Simulation summary

1. kesterite BeCu2SnSe4, Ga_Sn, 1 of 4 replaced: HSE06 calculated largest eigenvalue gap in the neighborhood of the Fermi level 1.225 eV, calculated ε(lowest unoccupied) − ε(highest occupied) 0.000 eV
2. trirutile Ta2VO6, Mn_V, 1 of 4 replaced: HSE06 (remark: not the ground state) calculated largest eigenvalue gap in the neighborhood of the Fermi level 1.322 eV, calculated ε(lowest unoccupied) − ε(highest occupied) 1.322 eV, net spin magnetization integrated over the cell 14 μB, maximum local spin moment 4.557 μB
3. LiFeO3 in #148: mBEEF calculated largest eigenvalue gap in the neighborhood of the Fermi level 1.430 eV, calculated ε(lowest unoccupied) − ε(highest occupied) 1.430 eV
4. Ga4NP2As in Pmm2, C substituting for As, 1 in 4: PBEsol calculated largest eigenvalue gap in the neighborhood of the Fermi level 0.280 eV, calculated ε(lowest unoccupied) − ε(highest occupied) 0.000 eV
5. Ge5Si7 in #6: LDA calculated largest eigenvalue gap in the neighborhood of the Fermi level 0.335 eV, calculated ε(lowest unoccupied) − ε(highest occupied) 0.335 eV
6. ordered Hg0.5Cd0.5Se0.5Te0.5 in #160, Te_Hg (q = 0), cell size N_atoms = 28: HSE06 (remark: doubtful) calculated largest eigenvalue gap in the neighborhood of the Fermi level 0.739 eV, calculated ε(lowest unoccupied) − ε(highest occupied) 0.739 eV
7. ordered Cd0.8Zn0.2Se0.2Te0.8 in #8: M06-2X calculated largest eigenvalue gap in the neighborhood of the Fermi level 3.780 eV, calculated ε(lowest unoccupied) − ε(highest occupied) 3.780 eV
8. KAuCdSe2 in P-1, Ca substituting for K, 1 in 6: r2SCAN calculated largest eigenvalue gap in the neighborhood of the Fermi level 1.564 eV, calculated ε(lowest unoccupied) − ε(highest occupied) 0.000 eV
9. thortveitite-type Lu2Si2O7, La_Lu, 1 of 6 replaced: HSE06 calculated largest eigenvalue gap in the neighborhood of the Fermi level 6.533 eV, calculated ε(lowest unoccupied) − ε(highest occupied) 6.533 eV [measured: undoped Lu2Si2O7 (C2/m): optical gap = 7.15 eV (10 K, exciton peak in synchrotron VUV luminescence excitation)]
10. KAgSe in P4/nmm: HSEsol calculated largest eigenvalue gap in the neighborhood of the Fermi level 1.309 eV, calculated ε(lowest unoccupied) − ε(highest occupied) 1.309 eV
11. TlSbO3 in #148, Sb_i (q = 0), cell size N_atoms = 30: TM calculated largest eigenvalue gap in the neighborhood of the Fermi level 1.586 eV, calculated ε(lowest unoccupied) − ε(highest occupied) 0.000 eV
12. BiSO in #139, V_Bi (q = 0), cell size N_atoms = 30: HSE06 (remark: doubtful) calculated largest eigenvalue gap in the neighborhood of the Fermi level 0.806 eV, net spin magnetization integrated over the cell 3 μB, maximum local spin moment 0.220 μB
13. CsScHgF6 in P312, O substituting for F, 16.7% O: PBEsol (remark: doubtful) calculated largest eigenvalue gap in the neighborhood of the Fermi level 3.083 eV
14. Ag2HPO4 in #151, Li_Ag (5-fold site), 1 of 6 replaced: HISS calculated largest eigenvalue gap in the neighborhood of the Fermi level 3.894 eV, calculated ε(lowest unoccupied) − ε(highest occupied) 3.894 eV
15. V2O5 in #43, v_O (q = 0) (site 2 of 3), cell size N_atoms = 28: GW (G0W0@r2SCAN) (remark: doubtful) calculated largest eigenvalue gap in the neighborhood of the Fermi level 3.100 eV [measured: undoped V2O5 (Pmmn): band gap = 2.23 eV]
16. ordered In0.25Ga0.5Al0.25As in #25, Pb_In, 1 of 4 replaced: HSE06 calculated largest eigenvalue gap in the neighborhood of the Fermi level 0.566 eV, calculated ε(lowest unoccupied) − ε(highest occupied) 0.000 eV